First-principles data

Task: estimate the GGA-PBE result for Sr2AlTaO6 (P4/mmm, #123) (biaxially strained by +1% in the (001) plane) (remark: doubtful).
Answer: mean electron effective mass 0.44 electron masses

Q: What does DFT-LDA give for AlBN2 (P-6m2, #187)?
A: The volume is 10.3 Å³ per atom.

Task: estimate the PET-OMAD-S (machine-learned potential) result for In3GaSb4 (R3m, #160) (remark: without LO-TO splitting).
Answer: highest zone-center phonon frequency 201 cm⁻¹

Q: What does r²SCAN give for a sheet of TiSe2 (-1% biaxial strain in its plane) (remark: doubtful)?
A: The work function is 5.42 eV.

Task: estimate the SCAN result for VN (P63mc) (+1.5% biaxial strain in the (0001) plane).
Answer: density of states at the Fermi level 0.494 states/eV per atom and mean Fermi velocity 2.456 10⁵ m/s

Task: estimate the GGA-PBEsol result for PtMn (R-3m, #166) (remark: not the ground state).
Answer: net magnetic moment 1.98 μB per atom

Task: estimate the GGA-PBEsol result for FeCo2Pd (C2/m, #12).
Answer: density 9.679 g/cm³, mean distance to the nearest neighbour 2.495 Å, lattice constant a 4.989 Å, lattice constant b 8.413 Å, lattice constant c 2.512 Å and β of the conventional cell 114.3 °

Q: What does AM05 give for AlPO4 (I-4) (+1.2% uniaxial strain along [110])?
A: The calculated band gap is 6.18 eV.
In experiments on unstrained AlPO4 (phase not stated), the optical gap is 8.1 eV.

Q: What does GGA-PBE give for Ru5Co3Ni2 (Cmmm, #65)?
A: The net magnetic moment is 0.37 μB per atom.

Task: estimate the rigid-ion Morse (force field) result for SnSi2O6 (C2, #5) (biaxially strained by -1.6% in the (001) plane).
Answer: energy relative to the unstrained cell 1.445 meV/atom and mean in-plane stress, positive in tension -0.982 GPa

Q: What does GGA-PBEsol give for CSi7 (Amm2, #38) (1.5 GPa)?
A: The density of states within about 0.2 eV of the Fermi level is 0.117 states/eV per atom.

Q: What does GGA-PBE give for tetragonal HfO2 (biaxially strained by +4.5% in the (001) plane)?
A: The energy relative to the unstrained cell is 74.33 meV/atom and the mean in-plane stress, positive in tension is 21.97 GPa.

Q: What does optB86b-vdW give for GeSi7 (Amm2, #38) (under biaxial strain of +1% in the (100) plane, other dimensions fixed)?
A: The calculated smallest direct gap is 0.596 eV.

Q: What does PET-OMAD-S (machine-learned potential) give for Sr (C2/m, #12)?
A: The volume is 52.1 Å³ per atom.
In the lab, Sr (Fm-3m) shows a volume of 56.32 Å³/atom (diffraction).

Q: What does GGA-PBEsol give for CuAlAsCl (R3m, #160)?
A: The mean electron effective mass is 0.19 electron masses.

Q: What does GGA-PBE give for SnSrNb2O6 (P4/mmm, #123)?
A: The formation energy is -2.37 eV per atom.

Q: What does SevenNet-0 (machine-learned potential) give for InGaO2 (P3m1, #156)?
A: The volume is 17.7 Å³ per atom.

Task: estimate the GGA-PBEsol result for rutile GeO2 (P4_2/mnm, #136) (12 GPa) (remark: without LO-TO splitting).
Answer: highest zone-center phonon frequency 878 cm⁻¹
Experimentally, GeO2 (rutile-type, P42/mnm) at ambient pressure has a highest zone-centre phonon of 873 cm⁻¹ (300 K, micro-Raman spectroscopy).

Task: estimate the TPSS result for HgSO4 (F-43m, #216) (4 GPa).
Answer: hole mass (harmonic mean over directions) 5.138 m_e

Q: What does PET-MAD-S 1.6 (machine-learned potential) give for Cs2SnI6 double perovskite (biaxially strained by -1.5% in the (001) plane)?
A: The volume is 44.2 Å³ per atom.
As measured, unstrained Cs2SnI6 (Fm-3m) has a volume of 43.67 Å³/atom (293 K, diffraction).

Task: estimate the PBE+D3(BJ) result for CuSbS2 (Pnma, #62).
Answer: formation energy -0.33 eV per atom
Experiment gives it a formation enthalpy of -127 kJ/mol, or -0.329 eV per atom (at 298 K, by electromotive force measurements).

Task: estimate the GGA-PBE result for tetragonal PbTiO3 (remark: doubtful: it relaxed to a cell whose proportions differ from the given one's by over 8%).
Answer: calculated band gap 1.92 eV

Q: What does r²SCAN give for Zr2BiAs3S12 (Pm, #6) (remark: doubtful)?
A: The hole mass (harmonic mean over directions) is 1.553 m_e.

Task: estimate the HSEsol result for vacancy-ordered double perovskite Cs2SnBr6.
Answer: calculated smallest direct gap 2.305 eV

Task: estimate the r²SCAN+rVV10 result for WPtS2Se2 (C2/m).
Answer: shortest distance from Pt to its first shell of neighbours 2.412 Å and longest distance from Pt to its first shell of neighbours 2.546 Å

Task: estimate the rev-vdW-DF2 result for SnZnTe2 (Pmn2_1, #31).
Answer: formation energy -0.20 eV per atom

Q: What does GGA-PBEsol give for Hf3ZrN4 (I4/mmm, #139) (biaxially strained by -1.2% in the (110) plane)?
A: The density of states within about 0.2 eV of the Fermi level is 0.297 states/eV per atom.

Q: What does GGA-PBE give for Zn5S2SeTe2 (I-4m2, #119)?
A: The shear modulus (Hill average) is 26.08 GPa, the Young's modulus (Hill average) is 67.54 GPa, the elastic constant C11 is 98.37 GPa, the elastic constant C12 is 24.60 GPa and the elastic constant C13 is 43.40 GPa.

Q: What does PBE+D3(BJ) give for CuAu-ordered GaAlAs2 (ε_[100] = -3%, uniaxial)?
A: The calculated smallest direct gap is 1.071 eV.

Q: What does GGA-PBE give for FeNiB2 (Pmn2_1, #31) (remark: doubtful)?
A: The density of states within about 0.2 eV of the Fermi level is 0.381 states/eV per atom.

Q: What does GGA-PBEsol give for zinc-blende SnGe (remark: doubtful)?
A: The density of states within about 0.2 eV of the Fermi level is 0.065 states/eV per atom.

Q: What does GW (G0W0 from PBE) give for RbSnBr3 (Pm-3m) (+1% biaxial strain in the (111) plane, other dimensions held)?
A: The calculated smallest direct gap is 1.333 eV.